According to DFT-r2SCAN, monoclinic O15Sn3Ta5 (space group Cm, no. 8) has a volume of 14.0 Å³ per atom.

In the lab, O2Ti (P42/mnm) shows a volume of 10.38 Å³/atom (diffraction). According to r²SCANh, monoclinic O2Ti (space group C2/m, no. 12) has a volume of 12.0 Å³ per atom.

According to r²SCAN+rVV10, triclinic BO4Pa (space group P-1, no. 2) has a volume of 14.9 Å³ per atom.

According to r²SCAN+rVV10, orthorhombic As10Cs10Mg7Zn3 (space group Pmm2, no. 25) has a volume of 32.8 Å³ per atom.

According to DFT-r2SCAN, CsKZnPH (space group Cmc21) has a volume of 26.4 Å³ per atom.

According to DFT-r2SCAN, triclinic Al4Ni3O9 (space group P-1, no. 2) has a volume of 9.3 Å³ per atom.

According to r²SCAN+rVV10, Cd2ZnTe3 (space group Cc) has a volume of 32.3 Å³ per atom.

According to DFT-r2SCAN, Mg63Zn8GeN48 (space group P3) has a volume of 12.4 Å³ per atom.

According to DFT-r2SCAN, tetragonal AlCo4Fe3 (space group P4/mmm, no. 123) has a volume of 11.4 Å³ per atom.

According to DFT-PBEsol, monoclinic Cs3CuS4SeW (space group P21/m, no. 11) has a volume of 34.7 Å³ per atom.

At the DFT-r2SCAN level, CaTh(PO4)2 (space group Pc) shows a volume of 12.1 Å³ per atom.

At the DFT-r2SCAN level, hexagonal LaMgPd (space group P-62m, no. 189) shows a volume of 24.0 Å³ per atom.

According to r²SCAN+rVV10, trigonal Li3Pd4Sc3Te14 (space group P3m1, no. 156) has a volume of 25.2 Å³ per atom.

At the DFT-r2SCAN level, rhombohedral Ag7Mo4O16 (space group R-3m, no. 166) shows a volume of 14.6 Å³ per atom.

According to DFT-r2SCAN, hexagonal InZnZr (space group P63/mmc, no. 194) has a volume of 19.4 Å³ per atom.

At the DFT-r2SCAN level, orthorhombic Ge2IrMgRh2 (space group Pnma, no. 62) shows a volume of 15.1 Å³ per atom.

At the DFT-r2SCAN level, rhombohedral Ag5O12Sb4 (space group R3m, no. 160) shows a volume of 13.4 Å³ per atom.

At the DFT-r2SCAN level, PrNi4Cd (space group F-43m) shows a volume of 14.9 Å³ per atom.

At the DFT-PBEsol level, CaNi4Al (space group Cmmm) shows a volume of 13.8 Å³ per atom.

At the DFT-r2SCAN level, cubic CrV2W (space group Fm-3m, no. 225) shows a volume of 13.7 Å³ per atom.

At the DFT (LDA) level, tetragonal GaGeTi2 (space group P4/mmm, no. 123) shows a volume of 14.7 Å³ per atom.

When CuTe (Pmmn) is measured, the volume is 22.45 Å³/atom (diffraction). At the DFT-r2SCAN level, trigonal CuTe (space group P-3m1, no. 164) shows a volume of 24.5 Å³ per atom.

According to DFT-r2SCAN, Co3Ir (space group P2/m) has a volume of 11.8 Å³ per atom.

According to r²SCAN+rVV10, trigonal O11P2Si3 (space group P-3c1, no. 165) has a volume of 12.7 Å³ per atom.

According to r²SCAN+rVV10, orthorhombic CsF12K3Mg4 (space group Cmcm, no. 63) has a volume of 13.3 Å³ per atom.

According to DFT-r2SCAN, tetragonal As2CsGe4Ru8Si2Y3 (space group P4/mmm, no. 123) has a volume of 19.2 Å³ per atom.

At the r²SCAN-L level, Ba2Mg2Pd3Ag12 (space group R-3m) shows a volume of 20.6 Å³ per atom.

According to r²SCAN+rVV10, triclinic Al5In3Mg4S16 (space group P-1, no. 2) has a volume of 20.4 Å³ per atom.

According to DFT-r2SCAN, hexagonal Ge6LiMn6 (space group P6/mmm, no. 191) has a volume of 14.2 Å³ per atom.

According to DFT-r2SCAN, orthorhombic Co2NiSn3 (space group Cmmm, no. 65) has a volume of 17.0 Å³ per atom.

In the lab, Ni3Y (R-3m) shows a volume of 14.57 Å³/atom (diffraction). At the DFT-r2SCAN level, tetragonal Ni3Y (space group P-4m2, no. 115) shows a volume of 14.1 Å³ per atom.

According to DFT-r2SCAN, Ho2CrO6 (space group C2/c) has a volume of 12.0 Å³ per atom.